Computed values

compound  symmetry  functional  E_f [eV atom⁻¹]  expt.
tetragonal CsNa2BN2  I4/mmm, tetragonal  HSE06  -0.48  -
tetragonal MnNi6Ge  P4/mmm, tetragonal  r2SCAN  -0.20  -
orthorhombic CoTi6N4  Cmcm, orthorhombic  r²SCAN+rVV10  -1.60  -
rhombohedral Ba2Hg3Tl3  R3m, rhombohedral  r2SCAN  -0.43  -
orthorhombic Ti3MnB4  Pmmm, orthorhombic  r2SCAN  -0.87  -
hexagonal InTe  P63/mmc, hexagonal  HSE06+D3  -0.37  InTe (I4/mcm): formation enthalpy -17.2 kcal/mol, or -0.373 eV/atom (298 K)
tetragonal Ga2TeSe2  I41md, tetragonal  r2SCAN  -0.62  -
tetragonal V3P  P42/n, tetragonal  r2SCAN  -0.74  -
monoclinic ZnSc2O4  C2/m, monoclinic  r²SCANh  -3.13  -
orthorhombic ordered CdSe0.5S0.5  Pna21, orthorhombic  r²SCAN+rVV10  -0.75  -
monoclinic La2W3O12  C2/c, monoclinic  r2SCAN  -2.87  formation enthalpy -4540 kJ/mol
cubic Tl3NbS4  I-43m, cubic  r2SCAN  -0.80  -
pyrite-type MgF2  -  r2SCAN  -3.78  MgF2 (rutile, P42/mnm): formation enthalpy -1124 kJ/mol
CaSi2O5  Pbam  HSE06  -2.90  CaSi2O5 (P-1): formation enthalpy -2483 kJ/mol (by high-temperature oxide melt calorimetry)
monoclinic Bi4O4Se3  Cm, monoclinic  HSE06+D3  -0.86  -
monoclinic Sr3Co2O6  C2/c, monoclinic  r²SCAN+U  -2.29  -
orthorhombic LaNi3In6  Pmmn, orthorhombic  r2SCAN  -0.37  -
Ca7Tl3N2  Cmmm  r2SCAN  -0.76  -
orthorhombic TaWMo  Fmm2, orthorhombic  r2SCAN  -0.08  -
tetragonal GeS2  I-42d, tetragonal  HSE06  -0.38  GeS2 (phase not stated): formation enthalpy -125.4 kJ/mol, or -0.4332 eV/atom (298 K)
Ba2Ge2Te5  Pna21  HSE06  -1.00  -
NaSrAs  P-62m  HSE06  -0.97  -
orthorhombic BeGa2O4  Pnma, orthorhombic  r²SCAN+U  -2.42  -
tetragonal PdV2O6  P42/mnm, tetragonal  r²SCAN+U  -1.85  -